Simulation summary

| formula | symmetry | system | method | remark | result | measured |
|---|---|---|---|---|---|---|
| hexagonal Al2 Ga1 N3 | #186 | - | DFT-PBEsol | - | calculated Eg (direct) 3.164 eV | Al2 Ga1 N3 (alloy, P63mc): band gap = 4.87 eV (film, optical transmittance and reflectance) |
| hexagonal Hf1 N2 Zr1 | #187 | -3.6% (0001) biaxial strain | DFT-PBEsol | - | average volume per atom 11.0 Å³ per atom | - |
| orthorhombic zinc orthosilicate | #55 | - | HSE06@PBE | - | calculated Eg 4.24 eV | Zn2SiO4 (willemite, R-3): band gap = 5.4 eV |
| YPb2TaO6 | Amm2 | +4.5% uniaxial strain along [010] | PBE0 | - | calculated Eg (direct) 4.671 eV | - |
| cubic Fe1 Pd2 Pt1 | #225 | external pressure of 4 GPa | DFT-r2SCAN | - | magnetization M 1.03 Bohr magnetons per atom | - |
| hexagonal Ca1 H2 N1 Sc1 | #187 | - | PBE0 | - | calculated Eg (direct) 2.437 eV | - |
| β-trimagnesium diarsenide | - | - | PBEsol+SOC | - | bulk modulus B0 56 GPa | - |
| pseudobrookite-type magnesium dititanate | - | +2% (001) biaxial strain | DFT-PBE | - | E_strain 9.697 meV per atom; ⟨σ∥⟩ (tension positive) 6.589 GPa | - |
| tetragonal C2 Hf1 Nb1 | #123 | - | DFT-PBE | - | average volume per atom 11.9 Å³ per atom | - |
| CoNiPI | P3m1 | - | rev-vdW-DF2 | - | a-axis lattice constant 3.699 Å; c-axis lattice parameter 6.542 Å; calculated density 5.902 g/cm^3; mean nearest-neighbour distance 2.233 Å | - |
| tetragonal praseodymium cuprate | #139 | ε_[100] = -3%, uniaxial | DFT-PBEsol | - | magnetization M 0.50 Bohr magnetons per atom | - |
| monoclinic Nb1 P4 Ta3 | #6 | ε_[100] = +2.4%, uniaxial | DFT-PBE | - | maximum distance from Nb to its first-shell neighbors 2.688 Å; mean strain normal to the load axis -0.796 % | - |
| alpha-quartz silicon dioxide | #154 | - | non-SCC DFTB (tight binding) | - | lowest ω_opt(Γ) (< 0 if imaginary) 110.8 cm⁻¹ | - |
| monoclinic Ge1 N4 Si2 | #11 | -1% (001) biaxial strain | vdW-DF | doubtful | average electron effective mass 0.57 m0 | - |
| orthorhombic yttrium(III) oxide | #60 | - | HSE06@PBE | - | calculated Eg (direct) 6.145 eV | Y2O3 (Ia-3): band gap = 5.6 eV (approximate) |
| orthorhombic Fe3 Ni3 O8 | #44 | - | MACE-MPA-0 (machine-learned potential) | - | bulk modulus B0 154 GPa | - |
| rhombohedral Ge4 Si3 Sn1 | #160 | -2.4% (10-10) biaxial strain | GFN1-xTB (tight binding) | - | N(E) within ~0.2 eV of EF 0.067 states/eV per atom; E_strain 11.44 meV per atom; ⟨σ∥⟩ (tension positive) -3.114 GPa | - |
| rhombohedral Al2 S1 Se1 | #160 | - | PBE+D3(BJ) | - | reciprocal of the direction-averaged inverse hole effective mass 0.514 m0; Voigt–Reuss–Hill shear modulus 19.78 GPa; aggregate Young's modulus Y (VRH) 49.29 GPa; stiffness matrix element C11 103.1 GPa; stiffness matrix element C12 26.90 GPa | - |
| lithium formate monohydrate (LiCH₃O₃) | - | - | HSE06@PBE | - | calculated Eg 7.25 eV | - |
| Hf1 Se2 Te2 Zr1 | - | 2D form, under an in-plane biaxial strain of -0.8% | PET-MAD-S 1.6 (machine-learned potential) | - | E_strain 1.251 meV per atom; average in-plane stress σ2D (+ tensile, − compressive) -0.587 N/m | - |
| monoclinic Ge2 Ni3 Ru1 Si2 | #6 | - | DFT-PBEsol | - | average volume per atom 12.9 Å³ per atom | - |
| F1 I1 Pb1 | - | 2D form, under an in-plane biaxial strain of -0.75% | DFT-PBE | - | mean nearest-neighbour distance 2.848 Å; thickness d from the bottommost to the topmost atom 6.326 Å; minimum first-shell distance around I 3.393 Å; maximum distance from I to its first-shell neighbors 3.792 Å | - |
| rhombohedral N4 Nb2 Ti1 Zr1 | #160 | - | DFT-r2SCAN | - | N(E) within ~0.2 eV of EF 0.389 states/eV per atom | - |
| cubic Ge4 Si3 Ti1 | #215 | - | DFT-PBEsol | - | Poisson's ratio νH in the Hill approximation 0.377; vL (polycrystal) 5.053 km/s; speed of sound (shear waves, polycrystal) 2.248 km/s; ΘD (elastic) 267.8 K | - |
| orthorhombic cobalt digermanide | #64 | - | DFT-PBEsol | - | a-axis lattice constant 10.75 Å; lattice constant b 5.589 Å; c-axis lattice parameter 5.593 Å; calculated density 8.070 g/cm^3; mean nearest-neighbour distance 2.441 Å; min. NN distance for Co 2.436 Å | CoGe2 (face-centered orthorhombic): density = 7.5 g/cm³ |
| tetragonal Co2 Hf1 Si2 | #139 | +2.4% axial strain along [001] at fixed cross-section | DFT-PBEsol | - | lowest ω_opt(Γ) (< 0 if imaginary) 134.2 cm⁻¹ | - |
| trigonal F6 Li1 Ni1 Zn1 | #163 | - | DFT-r2SCAN | - | largest local spin magnetic moment μ_spin 1.040 Bohr magnetons | - |
| PtNi3Ge4 | P4/mmm | at 5 GPa | DFT-PBEsol | - | average volume per atom 12.9 Å³ per atom | - |
| PtS2 | P-3m1 | - | r²SCAN+rVV10 | doubtful: it relaxed to a cell whose proportions differ from the given one's by over 8%; without LO-TO splitting | top zone-centre optical mode 343 cm⁻¹ | PtS2 (P-3m1): highest zone-centre phonon = 343 cm⁻¹ (film, Raman) |
| rhombohedral C1 Hf1 N3 Ti3 | #160 | - | AM05 | - | N(E) within ~0.2 eV of EF 0.359 states/eV per atom | - |
| Hf2 S6 Sn1 | - | 2D form | DFT-HSE06 | - | calculated Eg 1.90 eV | - |
| triclinic As1 Ga4 P1 Sb2 | #1 | +2.25% axial strain along [100] at fixed cross-section | PET-OMat-S (machine-learned potential) | - | E_strain 4.117 meV per atom; uniaxial tensile stress (negative in compression) 2.216 GPa | - |